DFT results

Boltzmann equation in PET-MAD, on a structure that the potential relaxed and DFT didn't gives ZnBe4Te5 (space group R3m) (temperature: 300) a share of the lattice thermal conductivity that is tunnelling between modes at 300 K by the Boltzmann equation in a learned potential of 0.00 %, a share of the heat-carrying phonons' scattering that is by four-phonon collisions at 300 K by the Boltzmann equation in a learned potential of 10.0 %, a free path beyond which half of the heat is carried at 300 K by the Boltzmann equation in a learned potential of 142.8 nm, a lattice thermal conductivity along a at 300 K by the Boltzmann equation in a learned potential of 33.62 W/(m K), a lattice thermal conductivity along b at 300 K by the Boltzmann equation in a learned potential of 33.62 W/(m K) and a lattice thermal conductivity along c at 300 K by the Boltzmann equation in a learned potential of 18.45 W/(m K).
Boltzmann equation in PET-OMat, on a structure that the potential relaxed and DFT didn't gives CeSn7O16 (space group P-421m) (temperature: 300) a share of the lattice thermal conductivity that is tunnelling between modes at 300 K by the Boltzmann equation in a learned potential of 11.65 %, a share of the heat-carrying phonons' scattering that is by four-phonon collisions at 300 K by the Boltzmann equation in a learned potential of 5.0 %, a free path beyond which half of the heat is carried at 300 K by the Boltzmann equation in a learned potential of 22.7 nm, a lattice thermal conductivity along a at 300 K by the Boltzmann equation in a learned potential of 8.55 W/(m K), a lattice thermal conductivity along b at 300 K by the Boltzmann equation in a learned potential of 8.55 W/(m K) and a lattice thermal conductivity along c at 300 K by the Boltzmann equation in a learned potential of 7.82 W/(m K).
Boltzmann equation in PET-MAD, on a structure that the potential relaxed and DFT didn't gives SrHfV2O8 (space group P2_1/c) (temperature: 300) a share of the lattice thermal conductivity that is tunnelling between modes at 300 K by the Boltzmann equation in a learned potential of 26.50 %, a share of the heat-carrying phonons' scattering that is by four-phonon collisions at 300 K by the Boltzmann equation in a learned potential of 2.0 %, a free path beyond which half of the heat is carried at 300 K by the Boltzmann equation in a learned potential of 12.9 nm, a lattice thermal conductivity along a at 300 K by the Boltzmann equation in a learned potential of 2.44 W/(m K), a lattice thermal conductivity along b at 300 K by the Boltzmann equation in a learned potential of 1.68 W/(m K) and a lattice thermal conductivity along c at 300 K by the Boltzmann equation in a learned potential of 2.60 W/(m K).
Boltzmann equation in PET-MAD, on a structure that the potential relaxed and DFT didn't predicts that zinc oxide (space group P4_2/mnm) (temperature: 300) has a share of the lattice thermal conductivity that is tunnelling between modes at 300 K by the Boltzmann equation in a learned potential of 1.00 %, a share of the heat-carrying phonons' scattering that is by four-phonon collisions at 300 K by the Boltzmann equation in a learned potential of 12.0 %, a free path beyond which half of the heat is carried at 300 K by the Boltzmann equation in a learned potential of 106.4 nm, a lattice thermal conductivity along a at 300 K by the Boltzmann equation in a learned potential of 26.05 W/(m K), a lattice thermal conductivity along b at 300 K by the Boltzmann equation in a learned potential of 26.05 W/(m K) and a lattice thermal conductivity along c at 300 K by the Boltzmann equation in a learned potential of 33.30 W/(m K). In the lab, ZnO (P63mc) shows a thermal conductivity of 55 W/(m K) (along c, 295 K, time-domain thermoreflectance). In the lab, ZnO (wurtzite, P63mc) shows a thermal conductivity of 60 W/(m K) (in the basal plane).
Boltzmann equation in PET-MAD, on a structure that the potential relaxed and DFT didn't predicts that Be4SiP2Se3 (space group I-4m2) (temperature: 300) has a share of the lattice thermal conductivity that is tunnelling between modes at 300 K by the Boltzmann equation in a learned potential of 0.25 %, a share of the heat-carrying phonons' scattering that is by four-phonon collisions at 300 K by the Boltzmann equation in a learned potential of 5.7 %, a free path beyond which half of the heat is carried at 300 K by the Boltzmann equation in a learned potential of 156.4 nm, a lattice thermal conductivity along a at 300 K by the Boltzmann equation in a learned potential of 72.06 W/(m K), a lattice thermal conductivity along b at 300 K by the Boltzmann equation in a learned potential of 72.06 W/(m K) and a lattice thermal conductivity along c at 300 K by the Boltzmann equation in a learned potential of 34.94 W/(m K).
Boltzmann equation in PET-MAD, on a structure that the potential relaxed and DFT didn't gives HfTe2O6 (space group P21/c) (temperature: 300) a share of the lattice thermal conductivity that is tunnelling between modes at 300 K by the Boltzmann equation in a learned potential of 31.00 %, a share of the heat-carrying phonons' scattering that is by four-phonon collisions at 300 K by the Boltzmann equation in a learned potential of 10.0 %, a free path beyond which half of the heat is carried at 300 K by the Boltzmann equation in a learned potential of 13.3 nm, a lattice thermal conductivity along a at 300 K by the Boltzmann equation in a learned potential of 1.65 W/(m K), a lattice thermal conductivity along b at 300 K by the Boltzmann equation in a learned potential of 1.38 W/(m K) and a lattice thermal conductivity along c at 300 K by the Boltzmann equation in a learned potential of 1.31 W/(m K).
Boltzmann equation in PET-MAD, on a structure that the potential relaxed and DFT didn't gives BaLa2ThO6 (space group P-3m1) (temperature: 300) a share of the lattice thermal conductivity that is tunnelling between modes at 300 K by the Boltzmann equation in a learned potential of 16.07 %, a share of the heat-carrying phonons' scattering that is by four-phonon collisions at 300 K by the Boltzmann equation in a learned potential of 15.0 %, a free path beyond which half of the heat is carried at 300 K by the Boltzmann equation in a learned potential of 5.6 nm, a lattice thermal conductivity along a at 300 K by the Boltzmann equation in a learned potential of 2.84 W/(m K), a lattice thermal conductivity along b at 300 K by the Boltzmann equation in a learned potential of 2.84 W/(m K) and a lattice thermal conductivity along c at 300 K by the Boltzmann equation in a learned potential of 2.03 W/(m K).
Boltzmann equation in PET-MAD, on a structure that the potential relaxed and DFT didn't gives RbMoSbO6 (space group P41) (temperature: 300) a share of the lattice thermal conductivity that is tunnelling between modes at 300 K by the Boltzmann equation in a learned potential of 48.00 %, a share of the heat-carrying phonons' scattering that is by four-phonon collisions at 300 K by the Boltzmann equation in a learned potential of 6.0 %, a free path beyond which half of the heat is carried at 300 K by the Boltzmann equation in a learned potential of 1.9 nm, a lattice thermal conductivity along a at 300 K by the Boltzmann equation in a learned potential of 1.21 W/(m K), a lattice thermal conductivity along b at 300 K by the Boltzmann equation in a learned potential of 1.21 W/(m K) and a lattice thermal conductivity along c at 300 K by the Boltzmann equation in a learned potential of 1.26 W/(m K).
Boltzmann equation in PET-MAD, on a structure that the potential relaxed and DFT didn't gives YBiSb2O8 (space group P2/c) (temperature: 300) a share of the lattice thermal conductivity that is tunnelling between modes at 300 K by the Boltzmann equation in a learned potential of 8.32 %, a share of the heat-carrying phonons' scattering that is by four-phonon collisions at 300 K by the Boltzmann equation in a learned potential of 6.0 %, a free path beyond which half of the heat is carried at 300 K by the Boltzmann equation in a learned potential of 19.2 nm, a lattice thermal conductivity along a at 300 K by the Boltzmann equation in a learned potential of 4.34 W/(m K), a lattice thermal conductivity along b at 300 K by the Boltzmann equation in a learned potential of 4.40 W/(m K) and a lattice thermal conductivity along c at 300 K by the Boltzmann equation in a learned potential of 6.18 W/(m K).
Boltzmann equation in PET-MAD, on a structure that the potential relaxed and DFT didn't gives BePd4S5 (space group I-4m2) (temperature: 300) a share of the lattice thermal conductivity that is tunnelling between modes at 300 K by the Boltzmann equation in a learned potential of 0.00 %, a share of the heat-carrying phonons' scattering that is by four-phonon collisions at 300 K by the Boltzmann equation in a learned potential of 7.0 %, a free path beyond which half of the heat is carried at 300 K by the Boltzmann equation in a learned potential of 108.2 nm, a lattice thermal conductivity along a at 300 K by the Boltzmann equation in a learned potential of 36.71 W/(m K), a lattice thermal conductivity along b at 300 K by the Boltzmann equation in a learned potential of 36.71 W/(m K) and a lattice thermal conductivity along c at 300 K by the Boltzmann equation in a learned potential of 12.48 W/(m K).
Boltzmann equation in PET-MAD, on a structure that the potential relaxed and DFT didn't predicts that GaGeP (space group Pmn2_1) (temperature: 300) has a share of the lattice thermal conductivity that is tunnelling between modes at 300 K by the Boltzmann equation in a learned potential of 0.00 %, a share of the heat-carrying phonons' scattering that is by four-phonon collisions at 300 K by the Boltzmann equation in a learned potential of 9.0 %, a free path beyond which half of the heat is carried at 300 K by the Boltzmann equation in a learned potential of 351.3 nm, a lattice thermal conductivity along a at 300 K by the Boltzmann equation in a learned potential of 44.13 W/(m K), a lattice thermal conductivity along b at 300 K by the Boltzmann equation in a learned potential of 30.08 W/(m K) and a lattice thermal conductivity along c at 300 K by the Boltzmann equation in a learned potential of 36.52 W/(m K).
Boltzmann equation in PET-OMat, on a structure that the potential relaxed and DFT didn't gives NaFeSnO4 (space group P2/m) (temperature: 300) a share of the lattice thermal conductivity that is tunnelling between modes at 300 K by the Boltzmann equation in a learned potential of 6.97 %, a share of the heat-carrying phonons' scattering that is by four-phonon collisions at 300 K by the Boltzmann equation in a learned potential of 14.4 %, a free path beyond which half of the heat is carried at 300 K by the Boltzmann equation in a learned potential of 12.9 nm, a lattice thermal conductivity along a at 300 K by the Boltzmann equation in a learned potential of 4.71 W/(m K), a lattice thermal conductivity along b at 300 K by the Boltzmann equation in a learned potential of 6.48 W/(m K) and a lattice thermal conductivity along c at 300 K by the Boltzmann equation in a learned potential of 1.67 W/(m K).
Boltzmann equation in PET-MAD, on a structure that the potential relaxed and DFT didn't gives LuCu2ScO4 (space group R-3m) (temperature: 300) a share of the lattice thermal conductivity that is tunnelling between modes at 300 K by the Boltzmann equation in a learned potential of 1.29 %, a share of the heat-carrying phonons' scattering that is by four-phonon collisions at 300 K by the Boltzmann equation in a learned potential of 9.8 %, a free path beyond which half of the heat is carried at 300 K by the Boltzmann equation in a learned potential of 99.3 nm, a lattice thermal conductivity along a at 300 K by the Boltzmann equation in a learned potential of 13.35 W/(m K), a lattice thermal conductivity along b at 300 K by the Boltzmann equation in a learned potential of 13.35 W/(m K) and a lattice thermal conductivity along c at 300 K by the Boltzmann equation in a learned potential of 12.88 W/(m K).
Boltzmann equation in PET-MAD, on a structure that the potential relaxed and DFT didn't predicts that Mg3Sb2 (space group C2/m) (temperature: 300) has a share of the lattice thermal conductivity that is tunnelling between modes at 300 K by the Boltzmann equation in a learned potential of 45.06 %, a share of the heat-carrying phonons' scattering that is by four-phonon collisions at 300 K by the Boltzmann equation in a learned potential of 9.6 %, a free path beyond which half of the heat is carried at 300 K by the Boltzmann equation in a learned potential of 7.5 nm, a lattice thermal conductivity along a at 300 K by the Boltzmann equation in a learned potential of 0.67 W/(m K) and a lattice thermal conductivity along b at 300 K by the Boltzmann equation in a learned potential of 0.76 W/(m K). Experimentally, Mg3Sb2 (P-3m1) has a thermal conductivity of 1.55 W/(m K) (single crystal, in the basal plane, steady state below 300 K).
Boltzmann equation in PET-MAD, on a structure that the potential relaxed and DFT didn't predicts that Ag2MgSnTe4 (space group I-42m) (temperature: 300) has a share of the lattice thermal conductivity that is tunnelling between modes at 300 K by the Boltzmann equation in a learned potential of 5.07 %, a share of the heat-carrying phonons' scattering that is by four-phonon collisions at 300 K by the Boltzmann equation in a learned potential of 27.5 %, a free path beyond which half of the heat is carried at 300 K by the Boltzmann equation in a learned potential of 60.8 nm, a lattice thermal conductivity along a at 300 K by the Boltzmann equation in a learned potential of 1.60 W/(m K), a lattice thermal conductivity along b at 300 K by the Boltzmann equation in a learned potential of 1.60 W/(m K) and a lattice thermal conductivity along c at 300 K by the Boltzmann equation in a learned potential of 1.40 W/(m K).
Boltzmann equation in PET-OMat, on a structure that the potential relaxed and DFT didn't predicts that Cu2SeO4 (space group P2_13) (temperature: 300) has a share of the lattice thermal conductivity that is tunnelling between modes at 300 K by the Boltzmann equation in a learned potential of 39.85 %, a share of the heat-carrying phonons' scattering that is by four-phonon collisions at 300 K by the Boltzmann equation in a learned potential of 13.4 %, a free path beyond which half of the heat is carried at 300 K by the Boltzmann equation in a learned potential of 15.3 nm, a lattice thermal conductivity along a at 300 K by the Boltzmann equation in a learned potential of 0.97 W/(m K), a lattice thermal conductivity along b at 300 K by the Boltzmann equation in a learned potential of 0.97 W/(m K) and a lattice thermal conductivity along c at 300 K by the Boltzmann equation in a learned potential of 0.97 W/(m K).
Boltzmann equation in PET-MAD, on a structure that the potential relaxed and DFT didn't predicts that yttrium oxysulfide (space group P-3m1) (temperature: 300, grain: 20) has a share of the lattice thermal conductivity that is tunnelling between modes at 300 K by the Boltzmann equation in a learned potential of 0.92 %, a share of the heat-carrying phonons' scattering that is by four-phonon collisions at 300 K by the Boltzmann equation in a learned potential of 3.9 %, a free path beyond which half of the heat is carried at 300 K by the Boltzmann equation in a learned potential of 42.7 nm, a lattice thermal conductivity along a at 300 K by the Boltzmann equation in a learned potential of 15.48 W/(m K), a lattice thermal conductivity along b at 300 K by the Boltzmann equation in a learned potential of 15.48 W/(m K) and a lattice thermal conductivity along c at 300 K by the Boltzmann equation in a learned potential of 10.92 W/(m K).
Boltzmann equation in PET-MAD, on a structure that the potential relaxed and DFT didn't gives KBaSb (space group P6_3/mmc) (temperature: 300) a share of the lattice thermal conductivity that is tunnelling between modes at 300 K by the Boltzmann equation in a learned potential of 11.11 %, a share of the heat-carrying phonons' scattering that is by four-phonon collisions at 300 K by the Boltzmann equation in a learned potential of 14.4 %, a free path beyond which half of the heat is carried at 300 K by the Boltzmann equation in a learned potential of 8.3 nm, a lattice thermal conductivity along a at 300 K by the Boltzmann equation in a learned potential of 0.92 W/(m K), a lattice thermal conductivity along b at 300 K by the Boltzmann equation in a learned potential of 0.92 W/(m K) and a lattice thermal conductivity along c at 300 K by the Boltzmann equation in a learned potential of 1.14 W/(m K).
Boltzmann equation in PET-MAD, on a structure that the potential relaxed and DFT didn't predicts that CaZnO2 (space group Pnma) (temperature: 300) has a share of the lattice thermal conductivity that is tunnelling between modes at 300 K by the Boltzmann equation in a learned potential of 13.46 %, a share of the heat-carrying phonons' scattering that is by four-phonon collisions at 300 K by the Boltzmann equation in a learned potential of 12.0 %, a free path beyond which half of the heat is carried at 300 K by the Boltzmann equation in a learned potential of 4.7 nm, a lattice thermal conductivity along a at 300 K by the Boltzmann equation in a learned potential of 3.35 W/(m K), a lattice thermal conductivity along b at 300 K by the Boltzmann equation in a learned potential of 5.65 W/(m K) and a lattice thermal conductivity along c at 300 K by the Boltzmann equation in a learned potential of 2.92 W/(m K).
Boltzmann equation in PET-MAD, on a structure that the potential relaxed and DFT didn't gives Hf2ZrN4 (space group R-3m) (temperature: 300) a share of the lattice thermal conductivity that is tunnelling between modes at 300 K by the Boltzmann equation in a learned potential of 14.80 %, a share of the heat-carrying phonons' scattering that is by four-phonon collisions at 300 K by the Boltzmann equation in a learned potential of 8.8 %, a free path beyond which half of the heat is carried at 300 K by the Boltzmann equation in a learned potential of 10.3 nm, a lattice thermal conductivity along a at 300 K by the Boltzmann equation in a learned potential of 5.37 W/(m K), a lattice thermal conductivity along b at 300 K by the Boltzmann equation in a learned potential of 5.37 W/(m K) and a lattice thermal conductivity along c at 300 K by the Boltzmann equation in a learned potential of 4.33 W/(m K).
Boltzmann equation in PET-MAD, on a structure that the potential relaxed and DFT didn't predicts that YNb3O6 (space group P-62m) (temperature: 300) has a share of the lattice thermal conductivity that is tunnelling between modes at 300 K by the Boltzmann equation in a learned potential of 0.65 %, a share of the heat-carrying phonons' scattering that is by four-phonon collisions at 300 K by the Boltzmann equation in a learned potential of 3.1 %, a free path beyond which half of the heat is carried at 300 K by the Boltzmann equation in a learned potential of 65.1 nm, a lattice thermal conductivity along a at 300 K by the Boltzmann equation in a learned potential of 36.36 W/(m K), a lattice thermal conductivity along b at 300 K by the Boltzmann equation in a learned potential of 36.36 W/(m K) and a lattice thermal conductivity along c at 300 K by the Boltzmann equation in a learned potential of 16.81 W/(m K).
Boltzmann equation in PET-MAD, on a structure that the potential relaxed and DFT didn't gives Cu2Pt4SiB2S10 (space group C222) (temperature: 300) a share of the lattice thermal conductivity that is tunnelling between modes at 300 K by the Boltzmann equation in a learned potential of 1.28 %, a share of the heat-carrying phonons' scattering that is by four-phonon collisions at 300 K by the Boltzmann equation in a learned potential of 6.2 %, a free path beyond which half of the heat is carried at 300 K by the Boltzmann equation in a learned potential of 149.6 nm, a lattice thermal conductivity along a at 300 K by the Boltzmann equation in a learned potential of 13.28 W/(m K), a lattice thermal conductivity along b at 300 K by the Boltzmann equation in a learned potential of 7.39 W/(m K) and a lattice thermal conductivity along c at 300 K by the Boltzmann equation in a learned potential of 16.13 W/(m K).
Boltzmann equation in PET-MAD, on a structure that the potential relaxed and DFT didn't gives Na2CdZnP2 (space group Pmma) (temperature: 300) a share of the lattice thermal conductivity that is tunnelling between modes at 300 K by the Boltzmann equation in a learned potential of 23.32 %, a share of the heat-carrying phonons' scattering that is by four-phonon collisions at 300 K by the Boltzmann equation in a learned potential of 24.1 %, a free path beyond which half of the heat is carried at 300 K by the Boltzmann equation in a learned potential of 3.2 nm, a lattice thermal conductivity along a at 300 K by the Boltzmann equation in a learned potential of 0.54 W/(m K), a lattice thermal conductivity along b at 300 K by the Boltzmann equation in a learned potential of 1.33 W/(m K) and a lattice thermal conductivity along c at 300 K by the Boltzmann equation in a learned potential of 1.15 W/(m K).
Boltzmann equation in PET-MAD, on a structure that the potential relaxed and DFT didn't gives ZnGe5As2 (space group R3m) (temperature: 300) a share of the lattice thermal conductivity that is tunnelling between modes at 300 K by the Boltzmann equation in a learned potential of 0.63 %, a share of the heat-carrying phonons' scattering that is by four-phonon collisions at 300 K by the Boltzmann equation in a learned potential of 10.0 %, a free path beyond which half of the heat is carried at 300 K by the Boltzmann equation in a learned potential of 124.6 nm, a lattice thermal conductivity along a at 300 K by the Boltzmann equation in a learned potential of 20.96 W/(m K), a lattice thermal conductivity along b at 300 K by the Boltzmann equation in a learned potential of 20.96 W/(m K) and a lattice thermal conductivity along c at 300 K by the Boltzmann equation in a learned potential of 10.66 W/(m K).